DFT results

DFT (r2SCAN) predicts that CsGeSbI6 (No. 149) has a volume of 51 Å³/atom.

TASK predicts that BiCsSSe (No. 160) (+1.6% biaxial strain in the (0001) plane, other dimensions held) has an electron effective mass m* of 0.28 m0.

DFT-PBEsol gives GaCoFeV (No. 216) (-0.8% uniaxial strain along [001]) a DOS near E_F (about ±0.2 eV) of 0.819 states/eV per atom, an average v_F of 1.473 10⁵ m/s, a degree of spin polarisation around E_F of 79.71 %, a largest local magnetic moment (spin contribution) of 0.546 μB, a MAE per atom (> 0 for easy axis) of -0.005 meV per atom and a magneto-crystalline anisotropy energy (MAE) per volume (positive values favour an easy axis) of -0.071 MJ/m³.

GLLB-SC predicts that barium magnesium tungstate (No. 123) (P4/mmm order with 67% unlike pairs) has a calculated bandgap energy of 2.8 eV.

hybrid DFT (HSE06) gives CuPdCo4 (No. 174) (+0.8% uniaxial strain along [11-20]) a calculated bandgap energy of 0.0 eV.

PET-MAD-S 1.6 (machine-learned potential) predicts that Hg2Mg4STe5 (No. 156) has a min. optical phonon freq. at Γ (imag. as negative) of -49.09 cm^-1.

hybrid DFT (HSE06) predicts that ZrHf3Sb2As2 (No. 164) (P-3m1 order with 20% unlike pairs) has a calculated bandgap energy of 0.0 eV.

DFT-PBEsol gives Rh2UGe2 (No. 129) (remark: not the ground state) a calculated bandgap energy of 0.0 eV. As measured, Rh2UGe2 (phase not stated) has a band gap of 0 eV (a metal, no gap).

N12 gives RbKTe5 (Cm) a calculated smallest direct gap of 0.583 eV.

hybrid DFT (HSE06) gives Mg6Te5Se (No. 12) (+1.2% shear strain between [001] and [010]) an average nearest-neighbour interatomic distance of 2.853 angstrom, a min. Te–1NN distance of 2.903 angstrom and a longest Te–neighbour distance in the first coordination sphere of 3.054 angstrom.

hybrid DFT (HSE06) predicts that Ni5Cu5Co2 (No. 12) (on the lattice of Co2Pt5Ni5) has a net magnetization of 0.8 μ_B/atom.

PBEsol+SOC predicts that TaMnSr2O6 (No. 225) has a DOS near E_F (about ±0.2 eV) of 0.203 states/eV per atom, a largest local magnetic moment (spin contribution) of 3.535 μB and a largest single-atom μ_orb (magnitude) of 0.011 μB.

MS2 predicts that CuTlSe (No. 194) has a calculated bandgap energy of 0.0 eV. Experimentally, CuTlSe (P4/nmm) has a band gap of 0.56 eV (polycrystal, doped, Arrhenius fit of Hall carrier density).

MACE-MPA-0 (machine-learned potential) predicts that TiSc2C3 (No. 164) has a c44 of 99.94 GPa, a VRH Poisson's ratio of 0.258, a polycrystalline P-wave velocity of 8.344 km s⁻¹, a shear sound speed (polycrystalline) of 4.762 km s⁻¹ and a Debye temperature derived from elastic moduli of 690.3 K.

DFT-PBEsol predicts that MgSb2 (No. 64) (remark: doubtful) has a DOS near E_F (about ±0.4 eV) of 0.177 states/eV per atom.

DFT (LDA) predicts that Si2H6Zn (No. 14) has a m_h* (harmonic average over directions) of 1.297 m0.